Benchmark for Ag5IO6 (R-3c)

Volume
- calculated, DFT-r2SCAN: 13.63 Å³/atom
- calculated, AM05: 13.47 Å³/atom
- calculated, revTPSS: 13.42 Å³/atom
- calculated, RPBE: 15.15 Å³/atom
- calculated, DFT-HSE06: 13.89 Å³/atom
- calculated, DFT-PBE: 14.25 Å³/atom
- calculated, PBE+D3: 13.72 Å³/atom
- calculated, vdW-DF2: 15.39 Å³/atom
- calculated, revPBE: 14.87 Å³/atom
- calculated, BLYP: 15.18 Å³/atom
- calculated, LAK: 14.4 Å³/atom
- calculated, DFT (LDA): 12.79 Å³/atom
- calculated, PBE0: 13.87 Å³/atom
- calculated, DFT-PBEsol: 13.34 Å³/atom
- lab: 13.63 Å³/atom (diffraction)